DFT results

crystal, space group, case, expt., method, remark, result
rock-salt PbTe(110) slab, "Fm-3m, #225", t_film = 9.1 Å, -, SevenNet-l3i5 (machine-learned potential), -, surface formation energy 0.23 J m⁻²
rhombohedral Al2Mo4W, "R3m, #160", -, -, r²SCAN, -, mass density 9.526 g/cm³; average nearest-neighbor distance 2.625 Å; cell length a 4.446 Å; unit cell dimension c 18.99 Å; average nearest-neighbor distance around W (CN = 8) 2.727 Å; average nearest-neighbor distance around Mo (CN = 8) 2.705 Å
In4ClI3, Cmmm, "neutral I-on-Cl antisite, 32-atom cell", -, GGA-PBEsol, doubtful: the cell's symmetry or starting geometry may have kept it from a lower structure, theoretical max. energy gap near EF 0.580 eV; theoretical energy of the lowest unoccupied state relative to the highest occupied state 0.580 eV
hexagonal Ba3ZrRu2O9, "P63/mmc, #194", -, -, BEEF-vdW, -, DOS near EF (about ±0.4 eV) 0.486 states/eV per atom
orthorhombic TaW6Mo, "Cmmm, #65", "neutral Ta vacancy defect (Vac_Ta), relative to the pure elements, supercell of 32 atoms", -, r²SCAN, -, formation enthalpy 4.43 eV
K2TcCl6, -, "thin film exposing the (111) face, ≈11 Å thick, K → Rb substitution at the outermost K sites", -, GGA-PBEsol, -, average nearest-neighbor distance 2.558 Å; vertical distance between the top and bottom atoms 8.233 Å; distance from a substituted site to the nearest host atom in the film 3.348 Å
orthorhombic CaPdO3, "Cmcm, #63", "neutral Pd-on-Ca antisite (Pd_Ca), 30-atom supercell", -, revTPSS, -, net μ_spin per cell 2 μ_B; maximum site-projected spin moment 1.004 μ_B
TaNb2W2Mo, -, "(100) film, about 10 Å thick (on the ordered crystal's own axes), with Co for the outermost Mo", -, HSE, doubtful, vacuum work function 3.59 eV
tetragonal TiNb2Cu(110) slab, "P4mm, #99", t_film = 6.9 Å, -, optB88-vdW, -, theoretical VBM–CBM gap 0.00 eV
monoclinic GaAlInN3, "Cc, #9", -, -, HSE, -, median photon energy of the optical transitions 8.344 eV
VPt3, Pm-3m, -, volume 14.49 Å³/atom (diffraction), r²SCAN, -, atomic volume 14.8 Å³/atom
orthorhombic Ta2NbW6Al3, "Immm, #71", -, -, r²SCAN, doubtful: the cell and its end members may not have kept one structure, energy relative to the composition-weighted average of TaW2Al and NbW2Al in their Fm-3m forms -1.099 meV per atom
triclinic CaNbO4(110) slab, "P-1, #2", t_film = 7.5 Å, -, r²SCAN, -, VBM depth below vacuum 6.13 eV
orthorhombic RbK3Na2Li2Te4, "Fmm2, #42", -, -, WC, doubtful: it includes the strain energy of another functional's geometry, energy relative to the composition-weighted average of K2NaLiTe2 and Rb2NaLiTe2 in their P-4m2 forms 1.801 meV per atom
trigonal Mg3RhPt2(10-10) slab, "P-3m1, #164", t_film = 7.6 Å, -, optPBE-vdW, -, vacuum work function 4.16 eV
triclinic Y2C3N6, "P-1, #2", "Cr at the Y position (Cr_Y), substituted fraction x = 1/6", -, GGA-PBEsol, -, energy of substitution 5.72 eV
Au, Im-3m, "Co substituting for Au, 1 in 32", -, r²SCAN, -, DOS near EF (about ±0.4 eV) 0.291 states/eV per atom; spin polarisation near the Fermi level -10.36 %; maximum site-projected spin moment 2.153 μ_B
orthorhombic K2PdTe2(100) slab, "Immm, #71", t_film = 10.0 Å, -, HSE, doubtful: it includes the strain energy of another functional's geometry, surface formation energy 0.59 J m⁻²
Pb4GeTe5, I4, "(110) surface, 21.3 Å film", -, HSE, -, theoretical VBM–CBM gap 1.40 eV
CoTe2, C2/m, -, "CoTe2 (Pnnm): formation enthalpy -19.5 kcal/mol (measured at 603-723 K, corrected to 298 K with estimated heat capacity change, emf cell)", GGA-PBEsol, -, ΔEf -0.25 eV per atom
tetragonal MnAgIn2Se4, "I-42m, #121", -, -, r²SCAN, -, cell length a 6.246 Å; unit cell dimension c 11.66 Å
rhombohedral Ni6ZnCdO14, "R3, #146", -, -, HSE, -, theoretical VBM–CBM gap 2.57 eV
monoclinic Rb2Ba3Cu2Sb2S10, "C2/m, #12", "neutral H interstitial defect (H_i), 38-atom supercell", -, r²SCAN, -, net μ_spin per cell 1 μ_B; maximum site-projected spin moment 0.143 μ_B
orthorhombic Sc5As3Se3, "Pmm2, #25", -, -, rMS-RPBEl, -, ΔEf -1.14 eV per atom